Crystal; Symmetry; System; Method; Remark; Result; experiment
AlN4Y3; Cmmm, no. 65; -; DFT-PBEsol; -; "G_VRH 103.8 GPa; Young's modulus (Voigt–Reuss–Hill average) 259.4 GPa; polycrystalline Poisson's ratio ν (Hill average) 0.249; isotropic aggregate VP 7.463 km/s; shear sound speed (polycrystalline) 4.313 km/s"; -
antifluorite potassium telluride; -; -; PET-MAD-S 1.6+D3(BJ) (machine-learned potential); -; mean atomic volume 44 Å³ per atom; volume = 45.15 Å³/atom (diffraction)
Cd4SeTe5Zn2; Pmm2, no. 25; -; Stillinger-Weber (force field); -; mean atomic volume 31 Å³ per atom; -
Ag3Au2Eu; Cmmm, no. 65; -; DFT-PBEsol; -; formation enthalpy -0.3 eV per atom; -
trigonal tellurium; P3221, no. 154; +1.2% uniaxial strain along [0001]; SevenNet-l3i5+D3(BJ) (machine-learned potential); doubtful: it relaxed to a cell whose proportions differ from the given one's by over 8%; mean atomic volume 31 Å³ per atom; unstrained Te (P3121): volume = 33.94 Å³/atom (diffraction)
CdZn3Se2Te2; Pm; +1.2% biaxial strain in the (001) plane; DFT-r2SCAN; -; "distance from tellurium to the furthest atom in its first coordination sphere 2.806 Å; strain component in the direction normal to (001) -0.840 %"; -
corundum V2O3; R-3c; -; DFT-PBE; -; net spin moment 0.4 μB/atom; -
InN2Sc; P4/mmm, no. 123; -; MACE-MPA-0 (machine-learned potential); -; "G_VRH 115.4 GPa; Young's modulus (Voigt–Reuss–Hill average) 285.4 GPa; C11 362.9 GPa; C12 75.88 GPa; C13 110.8 GPa; C33 307.0 GPa"; -
Mo5Ta; P2/m, no. 10; -; PET-OMAD-S (machine-learned potential); -; "G_VRH 86.71 GPa; Young's modulus (Voigt–Reuss–Hill average) 232.8 GPa"; -
MoS2Se2W; P-6m2, no. 187; +1% uniaxial strain along [1-100]; DFT (LDA); -; "strain energy 1.201 meV per atom; axial stress under uniaxial loading (tensile positive) 2.089 GPa"; -
C2CdHgO6; R-3, no. 148; -; revPBE; doubtful: it includes the strain energy of another functional's geometry; formation enthalpy -1.1 eV per atom; -
Mn2Ni2N; Cmmm; -; DFT-r2SCAN; -; "D(E) averaged from about 0.2 eV below to about 0.2 eV above EF 0.485 states/eV per atom; spin polarization near the Fermi level 14.13 %; max. atomic spin moment ms 3.416 Bohr magnetons"; -
GaAl3As3Sb; Imm2; -; DFT-HSE06; doubtful: it includes the strain energy of another functional's geometry; total-energy difference E − E(ordered R3m) 2.447 meV per atom; -
hexagonal hafnium diboride; -; -; DFT-PBE; -; mean atomic volume 10 Å³ per atom; volume = 9.90 Å³/atom (diffraction)
Cl2Li5PS4; Amm2, no. 38; -0.75% uniaxial strain along [010]; DFT-r2SCAN; -; direction-averaged hole mass mh (harmonic mean) 1.401 m_0; -
zinc germanium nitride; R3m, no. 160; +2% uniaxial strain along [0001]; DFT-PBEsol; -; mean transverse normal strain -0.382 %; -
Cd3SeTe2; Imm2; -; DFT (LDA); -; theoretical band gap Eg 0.3 eV; -
GeO8Si3; C2/m, no. 12; +1% biaxial strain in the (100) plane; DFT-PBEsol; -; average electron effective mass 0.42 m_0; -
Ag13Mg3; P4mm, no. 99; -1% biaxial strain in the (001) plane; PET-OMAD-S (machine-learned potential); -; "strain energy 1.185 meV per atom; mean in-plane stress σ∥ (positive = tensile) -1.177 GPa"; -
Ti3Al5; Pmmm; -1.5% biaxial strain in the (001) plane; DFT-r2SCAN; -; mean atomic volume 16 Å³ per atom; -
RuS4Sn; Cmmm, no. 65; -; PET-OMat-S (machine-learned potential); -; formation enthalpy -0.1 eV per atom; -
WMo3S6Se2; Pm; -; GFN1-xTB (tight binding); doubtful: it relaxed to a cell whose proportions differ from the given one's by over 8%; direction-averaged hole mass mh (harmonic mean) 0.971 m_0; -
Al4MgO8Zn; Cm, no. 8; -; DFT-PBE; -; average electron effective mass 0.34 m_0; -
Al2AsLaO6; R32, no. 155; -; DFT-r2SCAN; -; direction-averaged hole mass mh (harmonic mean) 1.768 m_0; -
CuBiSCl2; Cmcm; -; PBE+D3(BJ); -; mean atomic volume 21 Å³ per atom; volume = 21.81 Å³/atom (diffraction)
Zn4SSeTe2; P-42m; -; PET-OMat-S (machine-learned potential); -; mean atomic volume 26 Å³ per atom; -
Ga3InSe3Te; P3m1, no. 156; -; r²SCAN+rVV10; -; average electron effective mass 0.13 m_0; -
cubic zirconium dioxide; Fm-3m, no. 225; at 3 GPa; RPBE; -; average electron effective mass 0.79 m_0; -
lithium tellurite; C2/c, no. 15; -3.6% biaxial strain in the (001) plane; HSE06@PBE; -; theoretical band gap Eg 4.5 eV; -
BGaIn2N4; Pm, no. 6; -; PBE0@PBE; -; theoretical min. direct gap 2.384 eV; -
MoN3TiZr; P3m1, no. 156; -; MACE-MPA-0 (machine-learned potential); -; B0 241 GPa; -
Sn; P4/nmm; -; PET-OMat-S (machine-learned potential); -; mean atomic volume 29 Å³ per atom; Sn (I41/amd): volume = 27.05 Å³/atom (diffraction)